First-principles data

Compound; Symmetry; Case; Functional; Remark; Volume [Å³ per atom]; experiment
Nb2AlC; R-3m; -1.5% (0001) biaxial strain; r2SCAN+D3(BJ); -; 14; -
SrCuCl4; I4/mcm; -; HSEsol; not the ground state; 24; -
NbS; P-6m2; -; r2SCAN; -; 16; volume 15.55 Å³/atom (diffraction)
Ta2CrIr; P4/mmm; -1.2% (001) biaxial strain; LDA; -; 15; -
MgHg2WN4; I-42m; -; r2SCAN; -; 15; -
Na2CaCd2Te4; C2/m; -; r2SCAN; -; 33; -
LuSbSe; I4/mmm; -; MACE-MPA-0 (machine-learned potential); -; 25; -
Cd2SSe; R3m; -; r2SCAN; -; 27; -
Cd4HgS3Te2; R3m; -; PBEsol; -; 28; -
PdCu4; I4/m; uniaxially strained by +0.75% along [001]; r2SCAN; -; 12; unstrained PdCu4 (P42/m): volume 12.44 Å³/atom (diffraction)
Y2CuGa3; Cm; -; PBEsol; -; 19; -
ZnSiSb2; I-42d; -; PET-MAD-S 1.6 (machine-learned potential); -; 27; -